DFT results

Au2O3 [Fdd2]
functional: DFT (r2SCAN)
volume: 13.3 Å³/atom
observed: volume 12.95 Å³/atom (diffraction)

AlLaGe [I4_1md]
functional: MACE-MPA-0 (machine-learned potential)
volume: 23.6 Å³/atom
observed: volume 23.23 Å³/atom (diffraction)

CuIr [R-3m]
functional: DFT-PBEsol
volume: 13.0 Å³/atom

Sn4Au3CuMg4 [P-43m]
functional: PET-MAD-S 1.6 (machine-learned potential)
volume: 21.6 Å³/atom

ZnSeO3 [Pnma]
functional: DFT-PBEsol
volume: 11.3 Å³/atom
observed: ZnSeO3 (Pbca): volume 13.40 Å³/atom (diffraction)

TeSe3 [Im-3m]
functional: SevenNet-l3i5 (machine-learned potential)
volume: 24.7 Å³/atom

Ga2PAs [P3m1]
functional: revPBE
volume: 23.0 Å³/atom

FeTeSe [Pmn2_1]
functional: PET-OMat-S (machine-learned potential)
volume: 18.9 Å³/atom